KYF4 (space group Cmcm)
functional: r²SCAN
volume: 19.7 Å³/atom
experiment: KYF4 (P32): volume = 15.83 Å³/atom (293 K, diffraction)